formula, space group, system, functional, remark, result, experiment
tetragonal rutile SnO2, -, (001) plane strained biaxially by +2%, SevenNet-l3i5 (machine-learned potential), without LO-TO splitting, highest-frequency Γ mode without LO–TO splitting 691 1/cm, "unstrained SnO2 (rutile, P42/mnm): highest zone-centre phonon 776 cm⁻¹ (B2g Raman)"
gamma-Nb4N3, I4/mmm, -, DFT (PBEsol), -, formation energy per atom -1.2 eV atom⁻¹, -
ordered K2Te0.75Se0.25, Pm-3m, -, DFT (PBE), -, formation energy per atom -1.0 eV atom⁻¹, -
fresnoite (Ba2TiSi2O8), -, (001) plane strained biaxially by +3%, DFT (r2SCAN), -, lattice strain perpendicular to the (001) planes -3.025 %, -
Zr2SnO3, P-6m2, -, MACE-MPA-0 (machine-learned potential), doubtful: it relaxed to a cell whose proportions differ from the given one's by over 8%, atomic volume 17 A^3/atom, -
Cd2ZnS3, I-4m2, (001) plane strained biaxially by +3%, PET-OMat-S (machine-learned potential), -, E_strain 7.388 meV per atom; mean in-plane stress (negative in compression) 1.595 GPa, -
PbBr2, Cmce, (001) plane strained biaxially by +2%, DFT (LDA), -, calculated minimum direct band gap 2.327 eV, "unstrained PbBr2 (Pnma): optical gap 3.97 eV (8 K, polarized reflectance)"
ordered BiSbS1.5Se1.5, R3m, +1% uniaxial deformation along [1-100], PBE+D3(BJ), -, cell length a 4.042 Å; length of lattice vector c 55.39 Å; density ρ 6.363 g cm⁻³; average nearest-neighbor distance ⟨dNN⟩ 2.785 Å; distance from sulfur to the closest atom in its first coordination shell 2.682 Å; longest S bond length in the first coordination shell 2.741 Å, -
Pt3Co2Ni, Cmmm, -, EAM (force field), -, atomic volume 13 A^3/atom, -
ordered Ba0.5Sr0.5O2, I422, -, DFT (PBE), -, atomic volume 15 A^3/atom, -
ZnGa2Te4, Fmm2, -, PET-OMat-S (machine-learned potential), -, configurational energy (I-4 ordering taken as zero) 5.425 meV per atom, -
diamond (C), -, (111) plane strained biaxially by -1%, DFT (PBE), -, lowest ω_opt(Γ) (< 0 if imaginary) 1299 1/cm, -
MgZnAsCl, P3m1, -, PET-MAD-S 1.6 (machine-learned potential), -, formation energy per atom -0.7 eV atom⁻¹, -
half-Heusler TaFeSb, F-43m, +1% biaxial strain in the (001) plane, DFT (PBEsol), without LO-TO splitting, highest-frequency Γ mode without LO–TO splitting 272 1/cm, -
VOCl, -, free-standing 2D crystal, DFT (PBE), -, DOS within ~0.2 eV of EF 0.758 states/eV per atom; spin polarisation near the Fermi level 100 %; maximum site-projected spin moment 1.875 μB, -
Ge3Bi2Se3Te3, C2/m, -, DFT (PBE), -, atomic volume 30 A^3/atom, -
TaPdGe, P4/nmm, -, r²SCAN+rVV10, -, atomic volume 17 A^3/atom, -
ordered Ba0.5Sr0.5TiO3, P4/mmm, -1.2% uniaxial deformation along [100], DFT (PBEsol), -, E_strain 1.642 meV per atom; uniaxial stress σ (positive in tension) -3.598 GPa, -
ottemannite Sn2S3, -, (010) plane strained biaxially by +3%, rVV10, -, CBM effective mass 0.82 m₀, -
TaSb2, C2/m, -, DFT (r2SCAN), -, "density ρ 10.31 g cm⁻³; average nearest-neighbor distance ⟨dNN⟩ 2.860 Å; cell length a 10.28 Å; cell parameter along the b axis 3.691 Å; length of lattice vector c 8.359 Å; ∠(a, c) of the conventional cell 120.5 deg", "a = 10.222, b = 3.645, c = 8.291 Å (polycrystal, 295 K, X-ray diffraction, on the paper's own axes)"
AuReO4, I4_1/a, same cell size and shape as AgReO4, PBEsol+U, -, CBM effective mass 0.55 m₀, -
HfSiO4, Cmmm, -, DFT (LDA), -, formation energy per atom -3.4 eV atom⁻¹, "HfSiO4 (hafnon (zircon structure), I41/amd): formation enthalpy -2050.6 kJ/mol (298 K, drop solution calorimetry)"
alpha-Cs3Sb2Cl9, P321, "under biaxial strain of -2.25% in the (11-20) plane, other dimensions fixed", BLYP, -, calculated minimum direct band gap 2.419 eV, "unstrained Cs3Sb2Cl9 (orthorhombic beta phase, Pnma): optical gap 2.86 eV (UV-vis absorption)"
TaTiN2, P4/mmm, +1.6% biaxial strain in the (001) plane, revPBE, -, DOS within ~0.2 eV of EF 0.463 states/eV per atom; average electron speed at the Fermi level 8.071 10⁵ m/s; mean in-plane stress (negative in compression) 10.48 GPa, -
GeSi2O6, C2, -0.8% uniaxial strain along [001], GLLB-SC, -, calculated VBM–CBM gap 7.9 eV, -
InSe, -, free-standing 2D crystal, PBE0@PBE, -, calculated minimum direct band gap 2.769 eV, -
Hf5ZrN6, P2/m, "[010], [001] shear strain component = +2.25%", DFT (PBE), -, DOS within ~0.4 eV of EF 0.297 states/eV per atom; E_strain 3.538 meV per atom; shear stress 4.352 GPa, -
ordered Ga0.8Al0.2As, R3m, -, PBE+D3(BJ), -, directionally averaged hole effective mass (harmonic mean) 0.090 m₀, -
Ba2FeSi2O7, P-42_1m, -, PBE+U, -, maximum site-projected spin moment 3.730 μB, "ordered moment 2.95 μB (tetragonal, for Fe, neutron powder diffraction)"
MgZn5STe5, P3m1, -, DFT (r2SCAN), -, directionally averaged hole effective mass (harmonic mean) 0.327 m₀; VRH shear modulus G 21.56 GPa; E_VRH 56.47 GPa; c11 78.91 GPa; c12 36.51 GPa, -
CoNiAl2, P2/m, -, DFT (PBE), -, formation energy per atom -0.6 eV atom⁻¹, -
BiInSe3, -, "free-standing 2D crystal, biaxial strain ε∥ = +1.6%", PBE+D4, -, lowest ω_opt(Γ) (< 0 if imaginary) 31.47 1/cm, -